DFT results

With PBE+D3(BJ), we obtain for trigonal HfSSe (P3m1) (P3m1 order with 25% unlike pairs) a volume of 22.9 Å³ per atom.

Calculations on Li2ZrN2 (P-3m1) with DFT-PBEsol yield a volume of 10.0 Å³ per atom.

Calculations on β-GaAlO$_{3}$ with MACE-MPA-0+D3(BJ) (machine-learned potential) yield a volume of 10.0 Å³ per atom.

Calculations on beta-SbO$_{2}$ with PBE+D4 yield a volume of 13.2 Å³ per atom. Experiment gives it a volume of 12.66 Å³/atom (diffraction).

With DFT-PBEsol, we obtain for tetragonal Cu$_{2}$Mn$_{2}$AsSb (P4mm) a volume of 14.9 Å³ per atom.

With DFT-r2SCAN, we obtain for TaN (I41md) (-1.5% biaxial strain in the (110) plane) a volume of 10.5 Å³ per atom. In the lab, unstrained TaN (P6/mmm) shows a volume of 11.28 Å³/atom (diffraction).

With DFT-r2SCAN, we obtain for cubic InTe (indium telluride) (Fm$\bar{3}$m) (+1% biaxial strain in the (001) plane) a volume of 30.5 Å³ per atom. When unstrained InTe (Fm-3m) is measured, the volume is 29.22 Å³/atom (diffraction).

With PET-OMat-S (machine-learned potential), we obtain for orthorhombic SnReO$_{5}$ (tin rhenium oxide) (Amm2) a volume of 14.3 Å³ per atom.

With DFT-PBE, we obtain for hexagonal intermetallic LaHf$_{3}$Bi$_{5}$ (P$\bar{6}$2m) (at 4.5 GPa) a volume of 36.7 Å³ per atom.

Calculations on B-Nb$_{2}$O$_{5}$ (C2/c) (-1.6% uniaxial strain along [010]) with DFT-r2SCAN yield a volume of 12.0 Å³ per atom. As measured, unstrained Nb2O5 (C2/c) has a volume of 11.91 Å³/atom (diffraction).

Calculations on MnFeCo6 (P4/mmm) with PET-OMat-S (machine-learned potential) yield a volume of 10.2 Å³ per atom.

Calculations on tetragonal Ga$_{2}$AsBi (P$\bar{4}$m2) with SCAN yield a volume of 22.6 Å³ per atom.

With MACE-MPA-0 (machine-learned potential), we obtain for GeZrO3 (Pm-3m) a volume of 14.3 Å³ per atom.

With DFT-PBE, we obtain for TaNb2Co8Ni (Pmm2) a volume of 12.1 Å³ per atom.

With PBEsol+D3, we obtain for rhombohedral Sb$_{2}$Te$_{3}$ (R$\bar{3}$m) (+1% biaxial strain in the (0001) plane) a volume of 30.8 Å³ per atom. Measurements on unstrained Sb2Te3 (R-3m) find a volume of 31.97 Å³/atom (302 K, diffraction).

Calculations on trigonal LaYO$_{3}$ (lanthanum yttrium oxide) (P3m1) (at 10 GPa) with DFT-PBEsol yield a volume of 13.7 Å³ per atom.

Calculations on rhombohedral YLu$_{2}$ScO$_{6}$ (yttrium lutetium scandium oxide) (R3) (-1% biaxial strain in the (11-20) plane) with DFT-r2SCAN yield a volume of 14.1 Å³ per atom.

Calculations on MgZnF4 (I41/a) with DFT-PBE yield a volume of 11.6 Å³ per atom.

With PET-OMat-S (machine-learned potential), we obtain for hexagonal ordered K$_{1.5}$Li$_{1.5}$Bi (P$\bar{6}$m2) a volume of 35.1 Å³ per atom.

Calculations on monoclinic FeNiSi$_{2}$ (iron nickel silicide) (P2$_{1}$) with DFT (LDA) yield a volume of 10.5 Å³ per atom.

With DFT-PBE, we obtain for TiTaSiGe (Pmmn) (+1.2% biaxial strain in the (100) plane) a volume of 16.1 Å³ per atom.

Calculations on cubic ordered Zn$_{0.25}$Cd$_{0.75}$O (Pm$\bar{3}$m) with DFT-PBE yield a volume of 12.9 Å³ per atom.

Calculations on hexagonal YNi$_{2}$Si (yttrium nickel silicide) (P6$_{3}$/mmc) with DFT-PBE yield a volume of 14.8 Å³ per atom.

Calculations on ε-VPO$_{5}$ (Cc) with DFT-PBEsol yield a volume of 11.7 Å³ per atom. When VPO5 (Pnma) is measured, the volume is 11.87 Å³/atom (diffraction).